DFT results

AlLiS4Zn2 (I-4) by HSE06 hybrid DFT -> calculated direct band gap 4.04 eV, mass density 3.08 g/cm³, energy relative to competing phases 11 meV atom⁻¹
Sc4Se3S2 (C2/m), (31-2) surface by r²SCAN+rVV10 -> electron work function 3.45 eV
BeCd4Te5 (I-4m2) by r²SCAN+rVV10 -> atomic volume 32.0 Å³ per atom
AlB8Mg2Ta (P6/mmm), spin-orbit: if heavy by the bands' velocities (r²SCAN, with PBEsol's spin-orbit correction) -> Drude plasma frequency from r2SCAN, SOC-corrected where applicable 5.04 eV
Ge4O18Si5 (C2/c) by G0W0 with spin-orbit coupling -> calculated band gap 7.63 eV
Be4CoNi3 (Im-3m) by r²SCAN+rVV10 -> net magnetization 0.00 μ_B/atom
LaN4NbZn2 (P3121) by r2SCAN meta-GGA -> atomic volume 13.8 Å³ per atom
Ba8O24Sb5Sc3 (Pm-3m) by HSE06 hybrid DFT -> calculated band gap 2.91 eV
gold (Au) (P-3) by r2SCAN meta-GGA -> atomic volume 17.6 Å³ per atom [measured: Au (Fm-3m): volume 16.96 Å³/atom (diffraction)]
B3C5Li4 (Pmm2) by r2SCAN meta-GGA -> ρ(300 K) for 8 nm × 8 nm wire from r2SCAN 21.3 μΩ·cm
magnesium germanium nitride (MgGeN2) (I-42d) by r²SCAN+rVV10 -> net magnetization 0.00 μ_B/atom
ordered Mg0.25Zn0.75O (R3m) by TASK -> calculated TASK band gap indirectness (E_dir − Eg) 0.00 eV
BaNa3O12Ta4 (Im-3) by linear response in r²SCAN -> e-ph coupling parameter λ from the r²SCAN meta-GGA 0.21
Al2MgNi (Cmcm) by r²SCAN, Reuss's bound at 300 K -> r2SCAN Reuss-averaged bulk modulus at 300 K 88.2 GPa
O11SrTa4 (P6322) by r2SCAN meta-GGA -> bulk modulus 188 GPa
Al2GeTe (I-42d) by r²SCANh, of the electrons alone, at long wavelengths -> birefringence 0.025, refraction index 3.093
Ca4SnTe5 (I4/m) by r²SCAN+rVV10 -> mass density 4.74 g/cm³, energy relative to competing phases 17 meV atom⁻¹, energy of cohesion 4.07 eV/atom
Al3MnNi2 (Cmmm) by r2SCAN meta-GGA (remark: the magnetic order is undecided) -> maximum on-site magnetic moment 3.07 Bohr magnetons, saturation magnetic polarisation Js 0.53 T, absolute spin polarisation at the Fermi level 28 %, ferromagnetic stabilization energy relative to the lowest competing magnetic order 1 meV per magnetic atom
NiO2Zn (P4/mmm) by r²SCAN+U -> mass density 6.87 g/cm³, energy relative to competing phases 55 meV atom⁻¹
As2Se8Si3 (Pccm) by rev-vdW-DF2 -> atomic volume 26.8 Å³ per atom
Al14Mg5P24Si5 (P1) by DFT (PBEsol) -> atomic volume 20.6 Å³ per atom
HgS2Ti (P63/mmc) by r2SCAN meta-GGA -> net magnetization 0.00 μ_B/atom
AlF5Mg (C2/c) by DD-r²SCANH -> calculated band gap 13.74 eV
ordered In0.5Al0.5Sb (I-42d), carriers: electrons by a model fitted to full electron-phonon transport (PBEsol, on bands fitted to HSE06's, with spin-orbit coupling) (remark: not converged) -> (S²σ)_max for electrons 26 μW/(cm K²)